r2SCAN+U predicts that CrB2O4 (I-4) (remark: the magnetic order is undecided) has a site magnetic moment (max.) of 3.19 μ_B, a magnetization of 0.77 T and an energy advantage of parallel spin alignment over the best alternative arrangement of 0.0 meV per magnetic atom.
r2SCAN predicts that ZrNiGa (P6_3/mmc) has a site magnetic moment (max.) of 0.10 μ_B, a magnetization of 0.06 T, an absolute spin polarisation at the Fermi level of 34 % and an energy advantage of parallel spin alignment over the best alternative arrangement of 1 meV per magnetic atom.
r2SCAN predicts that HfFeP (P-62m) has a site magnetic moment (max.) of 1.99 μ_B, a magnetization of 0.00 T, an absolute spin polarisation at the Fermi level of 0.0 % and an energy advantage of parallel spin alignment over the best alternative arrangement of -65 meV per magnetic atom.
PBE predicts that TiVNi2Ga2 (P63/mmc) has a site magnetic moment (max.) of 0.54 μ_B, a magnetization of 0.00 T, an absolute spin polarisation at the Fermi level of 0.0 % and an energy advantage of parallel spin alignment over the best alternative arrangement of -4 meV per magnetic atom.
r2SCAN+U gives CrVO5 (P4/nmm) a site magnetic moment (max.) of 0.78 μ_B, a magnetization of 0.00 T and an energy advantage of parallel spin alignment over the best alternative arrangement of -10 meV per magnetic atom.
r2SCAN gives CoMn2F6 (P-31m) a site magnetic moment (max.) of 4.23 μ_B, a magnetization of 0.00 T and an energy advantage of parallel spin alignment over the best alternative arrangement of -19.4 meV per magnetic atom.
r2SCAN+U gives K2NiIrO6 (C2/c) a site magnetic moment (max.) of 0.91 μ_B, a magnetization of 0.00 T and an energy advantage of parallel spin alignment over the best alternative arrangement of -13 meV per magnetic atom.
r2SCAN gives Na2MnP (Cmcm) a site magnetic moment (max.) of 3.73 μ_B, a magnetization of 0.00 T, an absolute spin polarisation at the Fermi level of 0.0 % and an energy advantage of parallel spin alignment over the best alternative arrangement of -505 meV per magnetic atom.
r2SCAN+U predicts that NiRuCl6 (R-3) has a site magnetic moment (max.) of 1.65 μ_B and a magnetization of 0.00 T.
HSE06 predicts that CsCoO2 (I-42d) has a site magnetic moment (max.) of 2.83 μ_B, a magnetization of 0.00 T and an energy advantage of parallel spin alignment over the best alternative arrangement of -218 meV per magnetic atom. As measured, CsCoO2 (Cmce) has an ordered moment of 2.628 μB (for Co, 300 K, neutron powder diffraction).
r2SCAN gives EuIrGe3 (I4mm) a site magnetic moment (max.) of 6.75 μ_B, a magnetization of 0.00 T, an absolute spin polarisation at the Fermi level of 0.0 % and an energy advantage of parallel spin alignment over the best alternative arrangement of -8 meV per magnetic atom. As measured, it has a saturation moment per atom of 1.4 μB (single crystal, in a saturating field, high-field magnetization).
r2SCAN+U predicts that KSrCrF6 (P6_3) (remark: the magnetic order is undecided) has a site magnetic moment (max.) of 2.38 μ_B, a magnetization of 0.29 T and an energy advantage of parallel spin alignment over the best alternative arrangement of 0.0 meV per magnetic atom.
r2SCAN gives CsTc2As2 (I4/mmm) (remark: the magnetic order is undecided) a site magnetic moment (max.) of 0.53 μ_B, a magnetization of 0.11 T, an absolute spin polarisation at the Fermi level of 3 % and an energy advantage of parallel spin alignment over the best alternative arrangement of 0.0 meV per magnetic atom.
r2SCAN predicts that Ca3GdSi8 (P-4m2) has a site magnetic moment (max.) of 7.05 μ_B, a magnetization of 0.00 T, an absolute spin polarisation at the Fermi level of 0.0 % and an energy advantage of parallel spin alignment over the best alternative arrangement of -1 meV per magnetic atom.
r2SCAN predicts that GdTa2W2C5 (R-3m) has a site magnetic moment (max.) of 6.89 μ_B, a magnetization of 0.00 T, an absolute spin polarisation at the Fermi level of 0.0 % and an energy advantage of parallel spin alignment over the best alternative arrangement of -5 meV per magnetic atom.
r2SCAN predicts that CmAu (Pnma) has a site magnetic moment (max.) of 6.92 μ_B, a magnetization of 0.00 T, an absolute spin polarisation at the Fermi level of 0.0 % and an energy advantage of parallel spin alignment over the best alternative arrangement of -35 meV per magnetic atom.
r2SCAN gives MnCrSe2Br (Pnma) a site magnetic moment (max.) of 4.39 μ_B, a magnetization of 0.82 T and an energy advantage of parallel spin alignment over the best alternative arrangement of 2 meV per magnetic atom.
r2SCAN gives ThMnCo4 (P-6m2) a site magnetic moment (max.) of 3.21 μ_B, a magnetization of 1.19 T, an absolute spin polarisation at the Fermi level of 64 % and an energy advantage of parallel spin alignment over the best alternative arrangement of 62 meV per magnetic atom.
r2SCAN gives WFeB2 (Pnma) a site magnetic moment (max.) of 1.85 μ_B, a magnetization of 0.00 T, an absolute spin polarisation at the Fermi level of 0.0 % and an energy advantage of parallel spin alignment over the best alternative arrangement of -22 meV per magnetic atom.
r2SCAN+U gives MgNiGeO4 (Imma) a site magnetic moment (max.) of 1.67 μ_B, a magnetization of 0.00 T and an energy advantage of parallel spin alignment over the best alternative arrangement of -97.7 meV per magnetic atom.
r2SCAN predicts that KMn2As2 (I4/mmm) has a site magnetic moment (max.) of 3.78 μ_B, a magnetization of 0.00 T, an absolute spin polarisation at the Fermi level of 0.0 % and an energy advantage of parallel spin alignment over the best alternative arrangement of -242 meV per magnetic atom.
r2SCAN+U gives Li2Mn3F12 (R-3) (remark: the magnetic order is undecided) a site magnetic moment (max.) of 4.10 μ_B, a magnetization of 0.70 T and an energy advantage of parallel spin alignment over the best alternative arrangement of 0.0 meV per magnetic atom.
r2SCAN predicts that LiCrSe2 (R-3m) has a site magnetic moment (max.) of 2.96 μ_B, a magnetization of 0.00 T and an energy advantage of parallel spin alignment over the best alternative arrangement of -1.3 meV per magnetic atom.
r2SCAN gives Sr2MnFeO6 (C2/m) a site magnetic moment (max.) of 3.77 μ_B, a magnetization of 0.00 T and an energy advantage of parallel spin alignment over the best alternative arrangement of -39 meV per magnetic atom.